formula & symmetry & system & functional & remark & result & experiment \\
\hline
W$_{2}$TeSe$_{3}$ & - & two-dimensional crystal & DFT (r2SCAN) & - & lowest zone-center optical phonon frequency (negative if imaginary) 89.94 1/cm & - \\
Mo2TeSe & P3m1 & - & rev-vdW-DF2 & - & computed bandgap energy 0.00 eV & - \\
Mo$_{7}$Ru & Im$\bar{3}$m & - & DFT (PBEsol) & - & ΔH$_{f}$ 0.07 eV atom⁻¹ & - \\
NiZn$_{5}$O$_{6}$ & P3m1 & +2% biaxial strain in the (0001) plane & DFT (PBEsol) & - & strain component in the direction normal to (0001) -2.426 % & - \\
Pb$_{3}$HgSnS$_{5}$ & I4mm & - & PET-OMAD-S (machine-learned potential) & - & lowest zone-center optical phonon frequency (negative if imaginary) -58.61 1/cm & - \\
MgZn$_{2}$O$_{3}$ & P6$_{3}$mc & - & DFT (PBEsol) & - & computed bandgap energy 1.29 eV & MgZn2O3 (alloy, P63mc): band gap = 3.99 eV (film, optical transmission) \\
Si$_{3}$Ge$_{5}$ & P$\bar{4}$3m & - & GFN1-xTB (tight binding) & - & lowest zone-center optical phonon frequency (negative if imaginary) 69.55 1/cm & - \\
CuBiVO$_{4}$ & P4$_{3}$22 & - & DFT (r2SCAN) & - & computed k-mesh bandgap (can be wider than the actual bandgap, values under 0.1 eV given as 0) 0.11 eV & - \\
CaCdAsI & Pmm2 & - & DFT (PBE) & - & VRH shear modulus G 4.90 GPa; VRH Young's modulus 13.51 GPa; polycrystalline Poisson's ratio ν (Hill average) 0.378; longitudinal sound speed in the polycrystalline material 2.604 km/s; polycrystalline shear wave velocity 1.152 km/s & - \\
Fe$_{3}$PbSn & R$\bar{3}$m & - & DFT (PBE) & - & ΔH$_{f}$ 0.14 eV atom⁻¹ & - \\
SnSi5C6 & P3m1 & - & DFT (PBE) & - & computed bandgap energy 0.93 eV & - \\
In4AlP5 & R3m & +2% uniaxial strain along [0001] & GFN1-xTB (tight binding) & - & strain energy E$_{s}$ 2.941 meV per atom; uniaxial stress (+ tensile, − compressive) 1.863 GPa & - \\
SnNCl & P3m1 & -3% uniaxial strain along [1-100], other dimensions held & PBE+D3(BJ) & - & strain energy E$_{s}$ 9.759 meV per atom; uniaxial stress (+ tensile, − compressive) -5.689 GPa & - \\
PbSnO$_{2}$ & P4/nmm & -1.6% biaxial strain in the (001) plane & PBE+D3(BJ) & without LO-TO splitting & maximum zone-center phonon frequency (no LO-TO splitting) 497 1/cm & - \\
ZrCl$_{4}$ & P2/c & at 4 GPa & r2SCAN+D3(BJ) & doubtful & reciprocal of the direction-averaged inverse hole effective mass 1.290 mₑ & - \\
CoCu & Pmmn & - & RPBE & - & net magnetization 0.76 Bohr magnetons per atom & - \\